First-principles data

Task: estimate the DFT (r2SCAN) result for intermetallic Cd₂Y (Fd3̄m, cubic) (in the unit cell of Mg₂Y).
Answer: λ 0.663 and electronic MFP λ_e (T = 300 K) 2.981 nm

Task: estimate the hybrid DFT (HSE06) result for the calcium platinum phosphide CaPtP (I4₁md, tetragonal).
Answer: lowest optical phonon frequency at Γ (imaginary shown as negative) 90.74 cm-1

When unstrained ScVO4 (I41/amd) is measured, the optical gap is 3.49 eV (77 K, lowest band of the luminescence excitation spectrum).
Task: estimate the optB86b-vdW+U result for scandium vanadate (ScVO₄) (I4₁/amd, tetragonal) (in the unit cell of DyVO₄).
Answer: calculated lowest direct bandgap 2.801 eV

Q: What does DFT (PBEsol) give for intermetallic TiTaRuAl₃ (Amm2, orthorhombic)?
A: The formation energy from the elements is -0.3 eV per atom.

Q: What does SevenNet-0 (machine-learned potential) give for the rubidium indium oxide RbInO₂ (R3̄m, rhombohedral) (uniaxially strained by -1.5% along [0001])?
A: The volume is 16 Å3/atom.

Q: What does r²SCAN+D3(BJ) give for TiSnPtS6 (R3) (at 2 GPa)?
A: The lowest optical phonon frequency at Γ (imaginary shown as negative) is -49.45 cm-1.

Q: What does DFT (PBEsol) give for Li₂Ca₄PNSe₂ (I4/mmm, tetragonal)?
A: The calculated band gap E_g is 1.1 eV.

Task: estimate the PBEsol+SOC result for TaPdNi2Ge2 (P4mm).
Answer: near-Fermi-level density of states (DOS, window half-width ≈ 0.2 eV) 0.788 states/eV per atom, maximum local spin moment 0.093 μ_B and largest absolute orbital contribution to an atom's magnetic moment 0.016 μ_B